DFT results

* In2TeSe2 (Cc, no. 9): DFT-HSE06 calculated direct gap E_g^dir 0.92 eV
* scheelite-type samarium arsenate: DFT-HSE06 (remark: 4f levels left out) calculated direct gap E_g^dir 6.17 eV
* Ba2Zr6BCl17 (I4/m, no. 87): DFT-HSE06 calculated direct gap E_g^dir 1.78 eV, calculated energy gap including spin-orbit interaction 1.74 eV
* Ca6GaN5 (P63/mcm, no. 193): DFT-HSE06 calculated direct gap E_g^dir 1.80 eV
* lithium hexafluorostannate (Li2SnF6) (P42/mnm, no. 136): DFT-HSE06 calculated direct gap E_g^dir 7.78 eV, calculated energy gap including spin-orbit interaction 7.78 eV, volumetric mass density 3.96 g/cm3, formation energy with respect to competing phases -36 meV per atom
* Ag2HgSiSe3S (P1, no. 1): DFT-r2SCAN calculated direct gap E_g^dir 1.27 eV
* Sr2SiSe4 (P21/c): DFT-HSE06 calculated direct gap E_g^dir 3.25 eV
* Sr4Hf3O10 (I4/mmm, no. 139): DFT-HSE06 calculated direct gap E_g^dir 5.52 eV
* Sr3V5O12 (Ia-3d): DFT-HSE06 calculated direct gap E_g^dir 1.71 eV
* rutile germanium dioxide (P42/mnm, no. 136): DFT-HSE06 calculated direct gap E_g^dir 3.74 eV, calculated energy gap including spin-orbit interaction 3.74 eV [lab value: band gap 4.68 eV (rutile, 10 K, optical absorption), band gap 4.6 eV (rutile)]
* K3GaS3 (P21/c, no. 14): DFT-r2SCAN calculated direct gap E_g^dir 3.49 eV
* Ca2V3O8 (C2/m, no. 12): DFT-HSE06 calculated direct gap E_g^dir 2.72 eV, volumetric mass density 3.85 g/cm3, formation energy with respect to competing phases 31 meV per atom
* Sn3GeO5 (P21, no. 4): r²SCANh calculated direct gap E_g^dir 2.72 eV, calculated energy gap including spin-orbit interaction 2.38 eV, volumetric mass density 5.72 g/cm3, formation energy with respect to competing phases 103 meV per atom
* NaV3O7 (Pmmn, no. 59): DFT-HSE06 calculated direct gap E_g^dir 1.64 eV
* Ga3BN4 (Cm, no. 8): DFT-HSE06 calculated direct gap E_g^dir 3.67 eV, volumetric mass density 5.79 g/cm3, formation energy with respect to competing phases 281 meV per atom
* sodium gallate (NaGaO2) (R-3m, no. 166): DFT-HSE06 calculated direct gap E_g^dir 5.32 eV
* BGGS (BaGa2GeS6) (P1, no. 1): HSE06+D3 calculated direct gap E_g^dir 3.80 eV, calculated energy gap including spin-orbit interaction 3.67 eV, volumetric mass density 4.04 g/cm3, formation energy with respect to competing phases -22 meV per atom [lab value: BaGa2GeS6 (alloy, R3): band gap 3.23 eV; BaGa2GeS6 (trigonal, R3): band gap 3.26 eV, density 3.902 g/cm³ (calculated from lattice parameters, X-ray)]
* BeIn2SiN4 (I-42m, no. 121): DFT-HSE06 calculated direct gap E_g^dir 2.51 eV, calculated energy gap including spin-orbit interaction 2.50 eV
* Cs2CdSe2 (Ibam): DFT-HSE06 calculated direct gap E_g^dir 2.86 eV, calculated energy gap including spin-orbit interaction 2.75 eV, volumetric mass density 4.52 g/cm3, formation energy with respect to competing phases -44 meV per atom
* NdBi2AuO4 (P4/mmm, no. 123): DFT-HSE06 (remark: 4f levels left out) calculated direct gap E_g^dir 1.20 eV, calculated energy gap including spin-orbit interaction 1.07 eV
* 2H-vanadium diselenide: r²SCAN+rVV10 calculated direct gap E_g^dir 0.66 eV
* LiBeN (P21/c, no. 14): DFT-HSE06 calculated direct gap E_g^dir 4.15 eV
* ZnInGeAs3 (C2221, no. 20): DFT-r2SCAN calculated direct gap E_g^dir 0.29 eV
* CsDyS2 (P63/mmc): DFT-HSE06 (remark: 4f levels left out) calculated direct gap E_g^dir 3.73 eV, calculated energy gap including spin-orbit interaction 3.01 eV
* KBiTe2 (R-3m, no. 166): DFT-HSE06 calculated direct gap E_g^dir 1.83 eV, calculated energy gap including spin-orbit interaction 0.81 eV
* scandium pyrogermanate (Sc2Ge2O7) (P21/m, no. 11): DFT-HSE06 calculated direct gap E_g^dir 5.47 eV
* Ge2Te3 (C2/m, no. 12): DFT-HSE06 calculated direct gap E_g^dir 1.33 eV, calculated energy gap including spin-orbit interaction 1.12 eV
* Ag2GaBO4 (I-4): DFT-HSE06 calculated direct gap E_g^dir 2.45 eV
* Ca3CoScO6 (R-3c, no. 167): DFT-HSE06 calculated direct gap E_g^dir 4.66 eV
* Ba2SrTeO6 (R-3, no. 148): DFT-HSE06 calculated direct gap E_g^dir 5.41 eV, calculated energy gap including spin-orbit interaction 5.29 eV
* BaTm2ZnO5 (Pnma, no. 62): DFT-HSE06 (remark: 4f levels left out) calculated direct gap E_g^dir 4.75 eV, calculated energy gap including spin-orbit interaction 4.74 eV
* La2MgRhO6 (P21/c): DFT-HSE06 calculated direct gap E_g^dir 1.57 eV